Simulation summary

Calculations on monoclinic GeO8SiTi2 in C2 with r2SCAN meta-GGA yield a volume of 20.2 Å^3/atom.

Calculations on Sr2PdO3 in Immm with r2SCAN meta-GGA yield a volume of 15.1 Å^3/atom. As measured, it has a volume of 15.10 Å³/atom (diffraction).

With DFT (PBEsol), we obtain for RbCuBr3 in Pbcn (remark: not the ground state) a volume of 28.5 Å^3/atom.

With r2SCAN+rVV10, we obtain for monoclinic Hf3S6Se2Sn in C2/m a volume of 23.5 Å^3/atom.

Calculations on monoclinic hafnium titanium oxide (HfTiO4) in P21/m with DFT (PBE) yield a volume of 11.0 Å^3/atom.

Calculations on hexagonal Mg2STe in P-6m2 with DFT-LDA yield a volume of 21.4 Å^3/atom.

With revPBE, we obtain for tetragonal potassium palladium bromide (K2PdBr4) in P4/mmm a volume of 38.3 Å^3/atom. Experiment gives it a volume of 33.79 Å³/atom (diffraction).

With MACE-MPA-0 (machine-learned potential), we obtain for rhombohedral Na2NbO6Sb in R-3 a volume of 12.1 Å^3/atom.

Calculations on monoclinic calcium manganese oxide (Ca2Mn3O8) in C2/m with DFT (PBE) yield a volume of 11.9 Å^3/atom. In the lab, it shows a volume of 11.53 Å³/atom (diffraction).

Calculations on rhombohedral As2Ga5P2Sb in R3m with DFT (PBE) yield a volume of 23.7 Å^3/atom.

With r2SCAN meta-GGA, we obtain for ZnCdAs4 in F222 a volume of 23.4 Å^3/atom.

Calculations on tetragonal barium calcium niobium oxide (BaCaNb2O6) in P4/mmm with SevenNet-0 (machine-learned potential) yield a volume of 13.8 Å^3/atom.

Calculations on Al2PAs in R3m with PET-OMat-S (machine-learned potential) yield a volume of 22.2 Å^3/atom.

With r2SCAN meta-GGA, we obtain for LiAlTe2 in I-42d a volume of 30.3 Å^3/atom.

Calculations on Cs3RbLi2In2Cl12 in R3m with DFT (PBEsol) yield a volume of 27.1 Å^3/atom.

Calculations on calcite-type BInO3 in R-3c with DFT (PBE) yield a volume of 10.9 Å^3/atom. As measured, it has a volume of 10.36 Å³/atom (296 K, diffraction).

Calculations on tetragonal titanium oxide (TiO2) in P42/nmc with SevenNet-0 (machine-learned potential) yield a volume of 10.1 Å^3/atom. When TiO2 (P42/mnm) is measured, the volume is 10.40 Å³/atom (diffraction).

With rev-vdW-DF2, we obtain for PbSi4C4Sn in R3m a volume of 14.2 Å^3/atom.

With SevenNet-0+D3(BJ) (machine-learned potential), we obtain for Ti2N2FBr in Pmm2 a volume of 14.6 Å^3/atom.

With rigid-ion Morse (force field), we obtain for ilmenite-type MgO3Sn in R-3 a volume of 11.5 Å^3/atom.

Calculations on orthorhombic CdS2SeZn2 in Imm2 with SevenNet-0 (machine-learned potential) yield a volume of 23.2 Å^3/atom.

Calculations on orthorhombic Ni-Sn compound Ni3Sn in Pmmn with DFT (PBEsol) yield a volume of 12.4 Å^3/atom. In the lab, Ni3Sn (Fm-3m) shows a volume of 13.37 Å³/atom (diffraction).

Calculations on B1 SeSr with r2SCAN meta-GGA yield a volume of 30.9 Å^3/atom. As measured, it has a volume of 30.23 Å³/atom (diffraction).

With SevenNet-0+D3(BJ) (machine-learned potential), we obtain for wurtzite MgO in P63mc a volume of 11.9 Å^3/atom. In the lab, MgO (Fm-3m) shows a volume of 9.34 Å³/atom (diffraction).